1. Ru3PtNi2 (space group P3m1): DFT (LDA) enthalpy of formation 0.07 eV atom⁻¹
2. YLi2Sn2 (space group P4/nmm): DFT-r2SCAN (remark: doubtful: it relaxed to a cell whose proportions differ from the given one's by over 8%) enthalpy of formation -0.52 eV atom⁻¹
3. Al₂Ti₂O₇ (space group No. 227): DFT-PBEsol enthalpy of formation -2.64 eV atom⁻¹
4. Al₅Sb₄As (space group No. 166): PET-OMAD-S (machine-learned potential) enthalpy of formation -0.02 eV atom⁻¹
5. InMoW₂Se₃ (space group No. 11): OFR2 (remark: doubtful: it includes the strain energy of another functional's geometry) enthalpy of formation -0.34 eV atom⁻¹
6. W₂Nb₂C₃ (space group No. 12): DFT-r2SCAN enthalpy of formation -0.37 eV atom⁻¹
7. Ir₂CuAl₄ (space group No. 166): DFT (LDA) (remark: doubtful: it includes the strain energy of another functional's geometry) enthalpy of formation -0.68 eV atom⁻¹
8. Ni₆In₂SnSb (space group No. 187): BLYP (remark: doubtful: it includes the strain energy of another functional's geometry) enthalpy of formation 0.12 eV atom⁻¹
9. Ni₅Al₂In (space group No. 65): DFT-PBEsol enthalpy of formation -0.39 eV atom⁻¹
10. In₄BiAs₂Sb (space group No. 5): MACE-MPA-0 (machine-learned potential) enthalpy of formation -0.12 eV atom⁻¹
11. ZnHg₂SSe₂ (space group No. 36): DFT-PBEsol enthalpy of formation -0.36 eV atom⁻¹
12. BaSr₂ZnSb₂O (space group No. 107): SCAN (remark: doubtful: it includes the strain energy of another functional's geometry) enthalpy of formation -1.22 eV atom⁻¹
13. CsBaAs (space group P-62m): DFT-HSE06 enthalpy of formation -0.63 eV atom⁻¹
14. TiVSi (space group P4/nmm): MS-B86bl enthalpy of formation -0.67 eV atom⁻¹
15. PdCrSe₄ (space group No. 10): vdW-DF-cx enthalpy of formation -0.37 eV atom⁻¹
16. Co3Ni2Cu (space group P3m1): DFT-PBEsol enthalpy of formation 0.03 eV atom⁻¹
17. Cu2BiScSe4 (space group I-42m): DFT-PBEsol enthalpy of formation -0.53 eV atom⁻¹
18. AgCuF6 (space group R-3): DFT-r2SCAN enthalpy of formation -1.35 eV atom⁻¹
19. Ti₃Cu₂Ga₃ (space group No. 189): MACE-MPA-0 (machine-learned potential) enthalpy of formation -0.28 eV atom⁻¹
20. ScPd₈ (space group No. 139): DFT (LDA) (remark: doubtful: it includes the strain energy of another functional's geometry) enthalpy of formation -0.40 eV atom⁻¹
21. Ti₂SiCrC₄ (space group No. 156): DFT-r2SCAN enthalpy of formation -0.12 eV atom⁻¹
22. PuGa₂ (space group No. 191): rev-vdW-DF2 (remark: doubtful: it includes the strain energy of another functional's geometry) enthalpy of formation -0.48 eV atom⁻¹; vs experimental value: formation enthalpy = -189.9 kJ/mol (solution calorimetry)
23. CoNiP (space group P4/nmm): DFT-HSE06 (remark: doubtful: it includes the strain energy of another functional's geometry) enthalpy of formation -0.37 eV atom⁻¹
24. PbSnHgTe₃ (space group No. 44): PET-OMat-S (machine-learned potential) enthalpy of formation -0.23 eV atom⁻¹